| Formula | Symmetry | System | Theory | Remark | Calculated lowest direct band-gap energy E_dir [eV] | expt. |
|---|---|---|---|---|---|---|
| Si2CGe | P3m1 | (11-20) surface, 3.4 Å film | PBEsol | - | 0.579 | - |
| ordered Mg0.5Cd0.5S | P3m1 | - | PBE+D3(BJ) | - | 1.933 | - |
| stishovite (SiO2) | P42/mnm | (100) surface, 14.8 Å film | PBE | - | 4.546 | bulk SiO2 (P42/mnm): optical gap 8.75 eV (single crystal, 290 K, optical absorption threshold) |
| CaZnF4 | I41/a | (001) surface, 5.5 Å film | r2SCAN | - | 5.845 | - |
| SrHfCO | R3m | - | HSE06@PBE | - | 1.869 | - |
| CsTlClBr | P4mm | (110) surface, 10.3 Å film | PBE | - | 3.146 | - |
| LiBiSeTe | Pmn21 | (100)-oriented surface, 8.9 Å thick film | PBEsol | - | 0.619 | - |
| bct carbon | I4/mmm | (101)-oriented surface, 4.3-Å-thick slab passivated with hydrogen | HSE06 | - | 4.635 | bulk C (diamond, Fd-3m): smallest direct gap 7.4 eV (single crystal, 300 K, type IIa, optical) |
| SnGeSb2Te5 | Cm | (010)-oriented surface, 6.2 Å thick film | PBE | - | 0.734 | - |
| PbSnSSe | R3m | (11-20)-oriented surface, 4.2 Å thick film | LDA | - | 1.380 | - |
| CdAs | Pbca | (001)-oriented surface, 12.2 Å thick film | HSE06@PBE | - | 0.978 | - |
| CaMgSi | Pnma | - | r2SCAN | doubtful: the gap is so narrow that the bands may be crossed or inverted | 0.096 | band gap 0.26 eV (photoemission) |
| Pb2SnS2Se | P3m1 | (11-20)-oriented surface, 6.4 Å thick film | LDA | - | 0.741 | - |
| ordered Ge0.5Si0.5O2 | Cmmm | (010)-oriented surface, 9.2 Å thick film | HSE06@PBE | - | 3.921 | - |
| germanium(IV) oxide (GeO2) | P43212 | (100)-oriented surface, 5.0 Å thick film | HSE06 | - | 5.377 | bulk GeO2 (rutile, P42/mnm): band gap 4.6 eV |
| β-GaAlO3 | - | (100)-oriented surface, 17.5 Å thick film | HSE06@PBE | - | 5.020 | GaAlO3 (alloy, R-3c): band gap 6.45 eV (film, XPS energy-loss onset) |